First-principles data

DFT-PBEsol gives In4NAsP2 [P3m1] a volume per atom of 23.4 Å³ per atom.
DFT-HSE06 gives Mn3Pd3Pt2Ni2 intermetallic [P4mm] (remark: doubtful: it relaxed to a cell whose proportions differ from the given one's by over 8%) a volume per atom of 14.4 Å³ per atom.
MACE-MPA-0 (machine-learned potential) gives nickel digermanide [Cmce] (-1% biaxial strain in the (010) plane) a volume per atom of 15.2 Å³ per atom.
Measurements on C19H15NO6S4 (P-1) at ambient pressure find a volume of 11.40 Å³/atom (300 K, diffraction). SCAN+rVV10 predicts that C19H15NO6S4 [P-1] (at 0.5 GPa) has a volume per atom of 10.1 Å³ per atom.
DFT-r2SCAN predicts that the barium calcium silver arsenide BaCaAg2As2 [P-3m1] (+1.5% uniaxial strain along [11-20]) has a volume per atom of 25.0 Å³ per atom.
r²SCAN+rVV10+SOC gives ZrTeBrI [R3m] a volume per atom of 32.9 Å³ per atom.
DFT-r2SCAN gives CuHg2AlTe4 [Pmn21] (-1% uniaxial strain along [100]) a volume per atom of 31.1 Å³ per atom.
MACE-MPA-0 (machine-learned potential) predicts that pyrite-type magnesium peroxide has a volume per atom of 9.9 Å³ per atom.